Computed values

Crystal  Symmetry  measured  Functional  E_f [eV per atom]
WGa2N4  I-42d  -  r²SCAN  -0.4
LiAlO2  Pmmn  LiAlO2 (P41212): formation enthalpy -1190 kJ/mol, or -3.08 eV/atom (298 K, Kubaschewski's thermochemical tables)  HSE  -2.7
Mg2SiO4  Imm2  Mg2SiO4 (Pnma): formation enthalpy -2174 kJ/mol, or -3.2189 eV/atom (298 K)  r²SCAN  -2.8
CuPtTa  Imm2  -  r²SCAN  -0.4